DFT results

Within DFT (r2SCAN), Li3TaS4 (space group Pmn2_1) is found to have a B0 of 21 GPa.
Within r2SCAN+U, K3NiPd2F9 (space group P-3m1) is found to have a volume per atom of 14.6 Å^3/atom.
Within r2SCAN+U, lithium gallate (space group Cmc2_1) is found to have a volume per atom of 9.0 Å^3/atom. Experiment gives LiGaO2 (Pna21) a volume of 10.75 Å³/atom (diffraction).
Within DFT (r2SCAN), chalcopyrite cadmium silicon arsenide is found to have a net magnetization of 0.00 μ_B/atom.
La4Pd3As4 (space group Imm2) was studied in DFT-PBE, where its ρ equals 7.34 g/cm^3, its decomposition energy ΔEd (compound minus competing phases) equals 36 meV/atom, its crystal binding energy relative to isolated atoms equals 4.91 eV atom⁻¹ and its DOS at the Fermi level equals 0.06 per eV per atom.
Within DFT (r2SCAN), LuRhBe (space group P6_3/mmc) is found to have a volume per atom of 16.5 Å^3/atom.
Li3Fe5O8 (space group P1) was studied in r2SCAN+U, where its ρ equals 3.89 g/cm^3 and its decomposition energy ΔEd (compound minus competing phases) equals 41 meV/atom.
Within DFT (r2SCAN), PbAlB2O5F (space group Pmn2_1) is found to have an E_form of -2.63 eV atom⁻¹.
Within r2SCANh, In2GaAlN4 (space group I-4) is found to have a net magnetization of 0.00 μ_B/atom.
Within DFT (r2SCAN), KMoO3 (space group Pm-3m) is found to have a ρ of 5.06 g/cm^3, a decomposition energy ΔEd (compound minus competing phases) of -1 meV/atom, a crystal binding energy relative to isolated atoms of 5.23 eV atom⁻¹ and a DOS at the Fermi level of 0.21 per eV per atom.
Within r2SCAN+rVV10, MnZnSb (space group P2_1/m) is found to have a ρ of 7.24 g/cm^3, a decomposition energy ΔEd (compound minus competing phases) of 34 meV/atom, a crystal binding energy relative to isolated atoms of 2.78 eV atom⁻¹ and a DOS at the Fermi level of 0.39 per eV per atom. Experiment gives MnZnSb (ZrSiSe type, P4/nmm) a density of 7.11 g/cm³ (refined occupancies Mn 0.889, Zn 0.942, X-ray diffraction).
Within r2SCAN+rVV10, lutetium oxychloride (space group P-3m1) is found to have a volume per atom of 18.1 Å^3/atom.
Within r2SCAN+D4, AsClF4 (space group Cmcm) is found to have a calculated energy band gap of 4.22 eV.
Within DFT (r2SCAN), Ca3La3Mg2As6 (space group R3) is found to have a volume per atom of 26.8 Å^3/atom.
Fe5Co7Si8 (space group P-1) was studied in DFT (r2SCAN), where its net magnetization equals 0.75 μ_B/atom.
Within r2SCAN linear response, Rb2OsNbO6 (space group P63mc) (transition: Néel) is found to have a Curie-Weiss temperature from linear response of -382 K.
V2SiB2 (space group P63/mmc) was studied in DFT (r2SCAN), where its net magnetization equals 0.38 μ_B/atom.
Within DFT-PBE, SrPd4Sn2 (space group I4/mcm) is found to have a ρ of 8.57 g/cm^3, a crystal binding energy relative to isolated atoms of 3.92 eV atom⁻¹ and a DOS at the Fermi level of 0.42 per eV per atom.
B-vanadium pentoxide (space group C2/c) was studied in DFT (r2SCAN), where its volume per atom equals 10.2 Å^3/atom. As measured, V2O5 (Pmmn) has a volume of 12.91 Å³/atom (diffraction).
Cs4Ag2Te3 (space group I-4) was studied in DFT (r2SCAN), where its net magnetization equals 0.00 μ_B/atom.
Within r2SCANh, lithium aluminum disulfide (space group P4_12_12) is found to have a net magnetization of 0.00 μ_B/atom.
CsV2O5 (space group P4/n) was studied in r2SCAN+U (remark: the magnetic order is undecided), where its maximum local magnetic moment equals 0.66 μB, its net magnetization equals 0.00 T and its magnetic energy difference ΔE = E_other − EFM (lowest-energy other order) equals 0.0 meV per magnetic atom.
Within hybrid DFT (HSE06), Ba2NBr (space group R-3m) is found to have an E_form of -1.29 eV atom⁻¹.
Within DFT (r2SCAN), KCdInP2 (space group I-4m2) is found to have a volume per atom of 26.6 Å^3/atom.
Ni2Rh4Hg7Pb5 (space group Cm) was studied in r2SCAN+rVV10, where its E_form equals -0.02 eV atom⁻¹.
Ba2MnTcO6 (space group Pmn21) was studied in r2SCAN+U, where its ρ equals 5.99 g/cm^3 and its decomposition energy ΔEd (compound minus competing phases) equals 65 meV/atom.
Within DFT-PBE, ThAgTl (space group P63mc) is found to have a volume per atom of 26.1 Å^3/atom.
NaThFeH5 (space group Imm2) was studied in DFT (r2SCAN), where its ρ equals 6.34 g/cm^3, its decomposition energy ΔEd (compound minus competing phases) equals 54 meV/atom and its crystal binding energy relative to isolated atoms equals 3.28 eV atom⁻¹.
TaTeSe (space group P3m1) was studied in r2SCAN+D4, where its ρ equals 8.59 g/cm^3, its decomposition energy ΔEd (compound minus competing phases) equals 49 meV/atom and its DOS at the Fermi level equals 0.65 per eV per atom.
Within DFT (r2SCAN), BaMn2SbO6 (space group P1) is found to have a volume per atom of 12.6 Å^3/atom.
Within r2SCAN+U, MnFeF5 (space group P4/n) is found to have a volume per atom of 13.6 Å^3/atom.
Within r2SCAN+U fit to orders, Monte Carlo, Tl2NiMnCl6 (space group P4/mbm) (transition: Néel) is found to have a Néel temperature TN from a fit to the energies of magnetic orderings of 229 K.